DFT results

Calculations on EuZnGeS4 (Fddd, no. 70) with RPBE yield a mean atomic volume of 24.6 Å³ per atom. In the lab, it shows a volume of 23.04 Å³/atom (296 K, diffraction).
Calculations on Cr5Ge3 (I4/mcm) with optB86b-vdW yield a mean atomic volume of 12.6 Å³ per atom.
Calculations on tetragonal CsO2 (I4/mmm) with PET-OMATPES (a learned potential that was trained on r2SCAN), at its own relaxed structure and not DFT's yield a mean atomic volume of 23.2 Å³ per atom. Measurements on it find a volume of 24.55 Å³/atom (diffraction).
Calculations on A15 Ti3Au with DFT (LDA) yield a mean atomic volume of 15.5 Å³ per atom. Measurements on Ti3Au (Pm-3n) find a volume of 16.54 Å³/atom (diffraction).
With DFT-PBEsol, we obtain for galena (PbS) (Fm-3m) a mean atomic volume of 25.7 Å³ per atom. When PbS (Fm-3m) is measured, the volume is 25.98 Å³/atom (200 K, diffraction).
With DFT (LDA), we obtain for Re2P (Pnma) a mean atomic volume of 13.3 Å³ per atom. When it is measured, the volume is 13.62 Å³/atom (diffraction).
Calculations on Be2C (Fm-3m) with DFT-HSE06 yield a mean atomic volume of 6.7 Å³ per atom. In experiments on it, the volume is 6.77 Å³/atom (diffraction).
Calculations on potassium hydroxide (KOH) (P21/c, no. 14) with DFT-r2SCAN yield a mean atomic volume of 13.6 Å³ per atom. When KOH (P21/c) is measured, the volume is 14.04 Å³/atom (diffraction).
With PBE+D3, we obtain for post-perovskite calcium iridate a mean atomic volume of 11.3 Å³ per atom. Experiment gives CaIrO3 (Cmcm) a volume of 11.31 Å³/atom (205 K, diffraction).
With revTPSS, we obtain for YbAgGe (P-62m, no. 189) a mean atomic volume of 20.0 Å³ per atom. Experiment gives it a volume of 19.81 Å³/atom (diffraction).
With B3LYP, we obtain for BaFe2Se3 (Pnma, no. 62) a mean atomic volume of 27.9 Å³ per atom. As measured, it has a volume of 24.50 Å³/atom (5 K, diffraction).
With BLYP, we obtain for A15 niobium-tin (Pm-3n, no. 223) a mean atomic volume of 19.6 Å³ per atom. Experimentally, it has a volume of 18.42 Å³/atom (diffraction).